According to r2SCAN meta-GGA, hexagonal WB₃ (space group P-6m2) has a cell volume per atom of 8.7 Å^3/atom.
According to r2SCAN+rVV10, monoclinic Cs₈S₄H₇Se₃F (space group Pm) has a cell volume per atom of 27.1 Å^3/atom.
At the HSEsol level, Tl3Ag7Zn16Al6Te32 (space group Cm) (no spin) shows a cell volume per atom of 29.6 Å^3/atom.
At the r2SCAN+rVV10 level, rhombohedral AuBi₄Te₃ (space group R-3m) shows a cell volume per atom of 31.9 Å^3/atom.
According to r2SCAN meta-GGA, tetragonal AlIr₂Mg₂ (space group I4/mmm) has a cell volume per atom of 15.4 Å^3/atom.
According to r2SCAN meta-GGA, tetragonal PbAl₄₇Si₁₆ (space group I4/mmm) has a cell volume per atom of 15.7 Å^3/atom.
According to r2SCANh, monoclinic Cd₂Cs₂O₃ (space group P2₁/c) has a cell volume per atom of 20.6 Å^3/atom.
According to r2SCAN meta-GGA, L21 SnFeCo₂ has a cell volume per atom of 13.2 Å^3/atom.
According to r2SCAN meta-GGA, orthorhombic TiMgCaO₄ (space group Pnma) has a cell volume per atom of 13.1 Å^3/atom.
According to r2SCAN meta-GGA, tetragonal Pa₂N₃F (space group P4₂/mcm) has a cell volume per atom of 13.6 Å^3/atom.
At the r2SCAN meta-GGA level, tetragonal Pb₂RuHf₂ (space group I4/mmm) shows a cell volume per atom of 23.2 Å^3/atom.
According to HSE06 hybrid DFT, rhombohedral V₃P₂O₈ (space group R-3m) has a cell volume per atom of 10.3 Å^3/atom.
At the r2SCAN meta-GGA level, monoclinic Pt₄Fe₂Cr (space group C2/m) shows a cell volume per atom of 14.3 Å^3/atom.
According to r2SCAN meta-GGA, cubic Zn₄Pt₄Ba₃ (space group I-43m) has a cell volume per atom of 22.9 Å^3/atom.
According to r2SCAN meta-GGA, hexagonal AlAuS₂ (space group P6₃/mmc) has a cell volume per atom of 19.4 Å^3/atom.
According to r2SCAN+rVV10, spinel CdAl2S4 (space group Fd-3m) has a cell volume per atom of 19.3 Å^3/atom. In experiments on CdAl2S4 (I-4), the volume is 22.82 Å³/atom (diffraction).
According to r2SCAN+rVV10, monoclinic Cd₃AsI₂Br (space group Pm) has a cell volume per atom of 35.8 Å^3/atom.
At the r2SCAN meta-GGA level, orthorhombic BeZn₂CdS₄ (space group Pmn2₁) shows a cell volume per atom of 19.4 Å^3/atom.
At the r2SCAN meta-GGA level, orthorhombic NiMg₄O₅ (space group Fdd2) shows a cell volume per atom of 9.4 Å^3/atom.
At the revTPSS level, tetragonal ordered Ga₀.₅Al₀.₅ (space group P4/nmm) shows a cell volume per atom of 16.6 Å^3/atom.
At the r2SCAN meta-GGA level, trigonal Sn₅As₆ (space group P-3m1) shows a cell volume per atom of 28.8 Å^3/atom.
At the r2SCAN meta-GGA level, orthorhombic InZn₄ (space group Cmcm) shows a cell volume per atom of 16.8 Å^3/atom.
At the r2SCAN meta-GGA level, VNiB (space group Pnma) shows a cell volume per atom of 9.4 Å^3/atom.
At the r2SCAN meta-GGA level, rhombohedral Zn₁₅Cu₂Zr₂ (space group R-3m) shows a cell volume per atom of 14.4 Å^3/atom.